Simulation summary

- La5YAu4In2 [I4mm, tetragonal]: PET-OMat-S (machine-learned potential) G_Hill 19.80 GPa, isotropic Young's modulus in the Voigt–Reuss–Hill (VRH) scheme 53.50 GPa, stiffness matrix element C11 93.00 GPa, stiffness matrix element C12 44.31 GPa, stiffness matrix element C13 46.31 GPa, stiffness matrix element C33 80.22 GPa
- spinel MgTi2O4, uniaxially strained by +2% along [001], zero transverse strain: DFT-LDA D(E) averaged from about 0.4 eV below to about 0.4 eV above EF 0.601 states/eV per atom
- Pt5Ga [Cmmm, orthorhombic]: WC theoretical bandgap 0.00 eV
- Ta3NbNi2 [Fmm2, orthorhombic]: r2SCAN meta-GGA mean atomic volume 15.5 Å³ per atom
- Ca2LaRuO6 [P-1], on the lattice of Ba2LaRuO6: r2SCAN meta-GGA (remark: doubtful: the cells may differ in a second way, such as a distortion that only some of them made, so their differences needn't come from the stated change; without LO-TO splitting) maximum zone-center phonon frequency (no LO-TO splitting) 620 cm⁻¹
- Ir5RhSi4 [C2/m, monoclinic], biaxially strained by +2.4% in the (001) plane: PET-OMat-S (machine-learned potential) (remark: without LO-TO splitting) maximum zone-center phonon frequency (no LO-TO splitting) 441 cm⁻¹
- SnSTe [C2/m, monoclinic], +1.6% (100) biaxial strain, out-of-plane dimension fixed: r2SCAN+rVV10 (remark: without LO-TO splitting) maximum zone-center phonon frequency (no LO-TO splitting) 277 cm⁻¹
- MgCdO2 [I-42d, tetragonal]: DFT-LDA electron band mass 0.23 m0
- Ti3Fe2Zn [P4/mmm, tetragonal], at 5 GPa: r2SCAN meta-GGA D(E) averaged from about 0.2 eV below to about 0.2 eV above EF 0.334 states/eV per atom
- HfPdZn2 [F-43m, cubic]: HSE06 hybrid DFT bulk modulus B0 132 GPa
- TiIrRuSn [I-4m2, tetragonal]: HSE06 hybrid DFT mean atomic volume 15.4 Å³ per atom
- ScPdSn [F-43m, cubic]: DFT-LDA mean atomic volume 20.4 Å³ per atom
- thortveitite-type In2Ge2O7, biaxially strained by +1% in the (001) plane: r2SCAN0 theoretical lowest direct band-gap energy E_dir 4.917 eV; vs experimental value: unstrained In2Ge2O7 (C2/m): band gap = 4.43 eV
- GaAlAsSb [Pmm2, orthorhombic]: r2SCAN50 theoretical bandgap 2.88 eV
- Zr4InC2Se [P-6m2]: vdW-DF3-opt1 D(E) averaged from about 0.2 eV below to about 0.2 eV above EF 0.222 states/eV per atom
- AuAg2Zn [P4/mmm, tetragonal]: HISS (remark: without LO-TO splitting) maximum zone-center phonon frequency (no LO-TO splitting) 170 cm⁻¹
- VNbMoP3 [R3, rhombohedral], biaxially strained by -1.6% in the (0001) plane: HSE06 hybrid DFT D(E) averaged from about 0.2 eV below to about 0.2 eV above EF 0.409 states/eV per atom, strain-induced change in total energy 7.041 meV/atom, direction-averaged in-plane stress σip (positive for tension) -5.066 GPa
- RbGaH4 [F-43m, cubic], biaxially strained by +0.5% in the (111) plane: PBE0 theoretical bandgap 6.62 eV
- Cd2Al [Cmmm, orthorhombic]: r2SCAN meta-GGA (remark: without LO-TO splitting) maximum zone-center phonon frequency (no LO-TO splitting) 197 cm⁻¹
- Mo3WO12 [Cm, monoclinic], at 4 GPa: DFT (PBEsol) (remark: doubtful) mean clamped-ion dielectric constant 6.090, orientationally averaged refractive index in the long-wavelength limit 2.468
- TaPtGa [F-43m, cubic]: PET-OMAD-S (machine-learned potential) mean atomic volume 18.0 Å³ per atom
- CsAcTe2 [P6_3/mmc, hexagonal]: PET-MAD-S 1.6 (machine-learned potential) G_Hill 14.96 GPa, isotropic Young's modulus in the Voigt–Reuss–Hill (VRH) scheme 36.90 GPa, stiffness matrix element C11 43.32 GPa, stiffness matrix element C12 15.09 GPa, stiffness matrix element C13 11.90 GPa, stiffness matrix element C33 43.29 GPa
- CaLaIr [P3m1, trigonal], in the unit cell of SrLaIr: r2SCAN meta-GGA D(E) averaged from about 0.2 eV below to about 0.2 eV above EF 0.532 states/eV per atom, ⟨vF⟩ 3.323 10⁵ m/s, unscreened plasma energy averaged over polarisation directions 2.321 eV, bare in-plane plasma frequency ωp,ab 2.230 eV, bare c-axis plasma frequency ωp,c 2.494 eV, direction-averaged resistivity scaling figure of merit (ρ0λ) 36.71 10⁻¹⁶ Ω m²
- Mo2IrRh [P4/mmm, tetragonal]: r2SCAN meta-GGA cell parameter a 3.877 Å, unit-cell edge length c 3.889 Å, density 13.83 g/cc, average nearest-neighbor distance ⟨dNN⟩ 2.741 Å
- NiPd2Pt3Sb6 [R-3, rhombohedral]: r2SCAN meta-GGA formation energy from the elements -0.40 eV atom⁻¹
- Bi2Te3 [Pnma, orthorhombic]: r2SCAN+D3(BJ) density 7.572 g/cc, average nearest-neighbor distance ⟨dNN⟩ 2.976 Å, cell parameter a 13.12 Å, b lattice parameter 4.348 Å, unit-cell edge length c 12.31 Å, mean nearest-neighbour distance of Te 2.987 Å; vs experimental value: Bi2Te3 (R-3m): density = 7.7 g/cm³ (300 K)
- B4NPAs2 [P-4m2, tetragonal]: TASK electron band mass 0.30 m0
- LaCuO2 [P6_3/mmc, hexagonal]: SevenNet-l3i5 (machine-learned potential) bulk modulus B0 106 GPa; vs experimental value: LaCuO2 (delafossite, R-3m): bulk modulus = 154 GPa (powder, 298 K, 3rd-order Birch-Murnaghan fit, high-pressure XRD)
- rock-salt AlN: r2SCAN meta-GGA direction-averaged lattice contribution to the thermal conductivity at 300 K 80.07 W/m-K, average κL at 300 K (isotopically pure) 80.13 W/m-K; vs experimental value: AlN (P63mc): thermal conductivity = 285 W/(m K) (295 K)
- 1T-PdSe2, at 10 GPa: r2SCAN meta-GGA theoretical bandgap 0.00 eV; vs experimental value: PdSe2 (layered pentagonal, Pbca) at ambient pressure: band gap = 0.5 eV (optical transmission and reflection)
- Sc2InGaO6 [P-3m1]: r2SCAN+D3(BJ) formation energy from the elements -2.75 eV atom⁻¹
- Al5P2As3 [I-4m2], at 6 GPa: r2SCAN meta-GGA mean atomic volume 20.6 Å³ per atom